[r2SCAN meta-GGA] Ti9O17 [Cm]: volume = 11.3 Å^3/atom [lab value: Ti9O17 (P-1): volume = 10.45 Å³/atom (diffraction)]
[r2SCAN meta-GGA] Mg2PaN3 [C2/m]: modulus of elasticity in shear = 68 GPa, modulus of elasticity in tension = 176 GPa
[HSE06 hybrid DFT] dilead trioxide (Pb2O3) [R-3]: volume = 19.7 Å^3/atom [lab value: Pb2O3 (P21/c): volume = 15.28 Å³/atom (diffraction)]
[r2SCAN meta-GGA] Y2Al25N27 [P3m1]: bulk modulus B0 = 199 GPa
[r2SCAN+rVV10] thallous tungstate (Tl2WO4) [P-1]: formation energy per atom = -1.78 eV per atom [lab value: Tl2WO4 (phase not stated): formation enthalpy = -1159 kJ/mol (298 K)]
[r2SCAN meta-GGA] ordered Ga0.25Al0.75N [Cm], neutral vacant gallium site (Va_{Ga}), Ga-rich: E_f = 7.53 eV
[r2SCAN meta-GGA] Zn4PS2Br [I-42m]: formation energy per atom = -0.76 eV per atom
[r2SCAN meta-GGA] wurtzite MgTe [P63mc]: formation energy per atom = -1.06 eV per atom [lab value: formation enthalpy = -208 kJ/mol (wurtzite (B4), 298 K)]